First-principles data

r2SCAN+D4 gives silver(I) sulfide (space group P4/nmm) a mean atomic volume of 21.8 Å³/atom. When Ag2S (P21/c) is measured, the volume is 18.93 Å³/atom (diffraction).